Within r2SCAN+D4, Fe2Se3O9 (P63/m) (remark: in its own antiferromagnetic order) is found to have a magnetic moment per atom of 0.00 μB per atom. In experiments on TlCuSe2 (I-42d), the formation enthalpy is -98 kJ/mol (at 298 K, by electromotive force measurements). Within revTPSS, TlCuSe2 (I-42d) is found to have an enthalpy of formation of -0.13 eV/atom. Al2Li3 (R-3m) was studied in vdW-DF3-opt2, where its enthalpy of formation equals -0.21 eV/atom. When AgCl (Fm-3m) is measured, the formation enthalpy is -127.1 kJ/mol (chlorargyrite, 298.15 K). rocksalt AgCl (Fm-3m) was studied in B3LYP, where its enthalpy of formation equals -0.65 eV/atom. Experimentally, SrCd2Sb2 (P-3m1) has a volume of 30.04 Å³/atom (diffraction). Within r2SCAN0, SrCd2Sb2 (P-3m1) is found to have a cell volume per atom of 30.5 Å³ per atom. Within vdW-DF3-opt2, SnZnCu2Se4 (I-42m) (remark: the same as without the splitting, since it is a metal in vdW-DF3-opt2) is found to have a highest Γ-point phonon frequency including LO-TO splitting of 218 cm⁻¹. Experiment gives Ca (Fm-3m) a shear modulus of 7.38 GPa (348 K), a Young's modulus of 20.7 GPa (FCC, 298 K), a Poisson's ratio of 0.31 (fcc, polycrystal, derived from measured elastic moduli), a C11 of 28 GPa and a C12 of 18.2 GPa. α-Ca was studied in HSE06, where its isotropic modulus of rigidity equals 9.87 GPa, its polycrystalline elastic modulus E equals 24.8 GPa, its effective isotropic Poisson ratio equals 0.257, its C11 equals 22.6 GPa, its C12 equals 14.2 GPa and its C13 equals 14.2 GPa. Experimentally, VLaO4 (P21/c) has b = 7.276, c = 6.724 Å (monoclinic monazite, 300 K, P21/n setting, powder XRD, on the paper's own axes). m-VLaO4 was studied in revTPSS, where its lattice constant a equals 6.706 Å, its lattice parameter b equals 7.292 Å, its lattice parameter c equals 8.393 Å and its angle β between lattice vectors a and c equals 125.56 degrees. Bi12SiO20 (I23) (on the r2SCAN structure) was studied in B3LYP, where its computed lowest direct bandgap equals 4.35 eV. Experimentally, Mn2BaP2 (I4/mmm) has a Debye temperature of 348 K (ThCr2Si2-type tetragonal, single crystal, calorimetric, low-temperature heat capacity). Within AM05, Mn2BaP2 (I4/mmm) is found to have a compressional wave velocity vp of 5.28 km s⁻¹, a shear-wave speed of 2.99 km s⁻¹ and a characteristic Debye temperature Θ of 376 K. As measured, Li2ZrO3 (C2/c) has a smallest direct gap of 5.5 eV (powder, UV-vis diffuse reflectance). monoclinic Li2ZrO3 (C2/c) was studied in r2SCANh, where its computed E_gap equals 5.37 eV. Measurements on LiYF4 (I41/a) find a shear modulus of 32 GPa, a Young's modulus of 75 GPa (tetragonal, single crystal, 300 K), a Poisson's ratio of 0.33 (tetragonal), a C11 of 121 GPa (tetragonal, single crystal, 298 K), a C12 of 60.9 GPa (ultrasonic) and a C13 of 52.6 GPa (single crystal). LiYF4 (I41/a) was studied in HSE06, where its isotropic modulus of rigidity equals 35.5 GPa, its polycrystalline elastic modulus E equals 93.5 GPa, its effective isotropic Poisson ratio equals 0.316, its C11 equals 125 GPa, its C12 equals 53.9 GPa and its C13 equals 61.5 GPa. Within SCAN, B2 IrSc is found to have a magnetic moment per atom of 0.00 μB per atom. Experiment gives CsBr (Pm-3m) a zone-centre TO phonon of 73 cm⁻¹ (CsCl type, infrared reflectivity oscillator fit). Within B3LYP, CsCl-type CsBr (Pm-3m) is found to have a zone-center TO phonon frequency of 50.7 cm⁻¹. NaNO2 (Imm2) was studied in revPBE+D3 (remark: the highest polar mode's), where its zone-center TO phonon frequency equals 1313 cm⁻¹. In the lab, HgYCsSe3 (Cmcm) shows a band gap of 2.54 eV (orthorhombic, single crystal, (001) face, measured on (001) crystal face). HgYCsSe3 (Cmcm) (after r2SCAN+rVV10 structural relaxation) was studied in HSE06 with spin-orbit coupling, where its computed E_gap equals 2.26 eV. As measured, MnAs (Pnma) has a volume of 16.73 Å³/atom (diffraction). Within vdW-DF-cx, α-MnAs (P63/mmc) is found to have a cell volume per atom of 14.9 Å³ per atom. As measured, Al2MnO4 (Fd-3m) has an ordered moment of 3.58 μB (spinel, for Mn, 4.2 K, tetrahedral site, inversion 0.042, not corrected for inversion, neutron diffraction). Within HSEsol, galaxite (Al2MnO4) is found to have a m_spin(Mn) of 3.97 Bohr magnetons. Experiment gives CdCO3 (R-3c) a bulk modulus of 97 GPa. otavite (CdCO3) (R-3c) was studied in PBEsol, Reuss's bound, as under hydrostatic pressure, where its incompressibility equals 96 GPa. When AlP (F-43m) is measured, the band gap is 2.45 eV (300 K, indirect). zinc-blende AlP (F-43m) was studied in PBE0, where its computed E_gap equals 2.96 eV. In the lab, Rh2S3 (Pbcn) shows a band gap of 0.8 eV (300 K, thermal activation). Rh2S3 (Pbcn) was studied in vdW-DF-cx, where its computed E_gap equals 0.24 eV. Measurements on Ir2Nd (Fd-3m) find a volume of 18.33 Å³/atom (diffraction). C15 Ir2Nd was studied in optB86b-vdW, where its cell volume per atom equals 18.6 Å³ per atom. RhAs3 (Im-3) was studied in revTPSS, where its isotropic modulus of rigidity equals 77.0 GPa, its polycrystalline elastic modulus E equals 192 GPa, its effective isotropic Poisson ratio equals 0.246, its C11 equals 238 GPa, its C12 equals 69.6 GPa and its C13 equals 69.6 GPa. When Cs2Hg6S7 (P42nm) is measured, the band gap is 1.61 eV. Within HSE06+D3, Cs2Hg6S7 (P42nm) is found to have a computed E_gap of 1.55 eV.